{"compound": "PbSi4C5", "space_group": "I-4", "method": "PET-MAD-S 1.6 (machine-learned potential)", "E_form [eV/atom]": 0.11}
{"compound": "hafnium niobium oxide (HfNbO4)", "space_group": "P21212", "method": "DFT-HSE06", "calculated Eg [eV]": 0.00}
{"compound": "intermetallic Mn2PdZn", "space_group": "P4/mmm", "system": "under biaxial strain of +1% in the (001) plane", "method": "DFT-PBE", "net magnetization [μB/atom]": 0.00}
{"compound": "rock-salt SnTe", "space_group": "Fm-3m", "method": "DFT-PBE", "mean atomic volume [Å3/atom]": 33.4, "expt.": "volume 31.45 Å³/atom (diffraction)"}
{"compound": "indium aluminum oxide (InAlO3)", "space_group": "Cm", "system": "under biaxial strain of -2% in the (001) plane", "method": "revPBE+D3", "mean atomic volume [Å3/atom]": 11.0}
{"compound": "PbHgS2", "space_group": "R3m", "system": "at 1.5 GPa", "method": "r2SCAN+D3(BJ)", "a-axis length [Å]": 3.932, "lattice constant c [Å]": 20.53, "mass per unit volume [g/cm³]": 8.556, "mean NN distance [Å]": 2.790, "minimum first-shell distance around S [Å]": 2.722, "largest S–ligand distance in the first coordination shell [Å]": 2.943}
{"compound": "tungsten palladium germanide (WPdGe)", "space_group": "P-62m", "method": "SevenNet-0 (machine-learned potential)", "E_form [eV/atom]": -0.03}
{"compound": "Re2Se3S", "system": "atomically thin sheet, in-plane εxx = εyy = -0.75%", "method": "PET-MAD-S 1.6 (machine-learned potential)", "E_strain [meV per atom]": 1.600, "average in-plane stress (tensile positive) [N/m]": -1.079}
{"compound": "Mg4SSeTe2", "space_group": "Pm", "system": "at 1.5 GPa", "method": "DFT (LDA)", "mean atomic volume [Å3/atom]": 27.3}
{"compound": "calcium beryllium arsenide (CaBe2As2)", "space_group": "P-3m1", "system": "-2% strain applied along the [0001] axis", "method": "DFT-PBEsol", "mean atomic volume [Å3/atom]": 17.2}
{"compound": "hafnium titanium oxide (HfTi3O8)", "space_group": "Pm", "method": "DFT-PBE", "a-axis length [Å]": 6.092, "lattice parameter b [Å]": 3.836, "lattice constant c [Å]": 9.203, "mass per unit volume [g/cm³]": 3.476, "mean NN distance [Å]": 1.869, "angle β between the conventional lattice vectors a and c [deg]": 90.75}
{"compound": "lithium cadmium carbide (LiCdC12)", "space_group": "P6/mmm", "method": "DFT-PBEsol", "density of states within about 0.4 eV of the Fermi energy [states/eV per atom]": 0.133}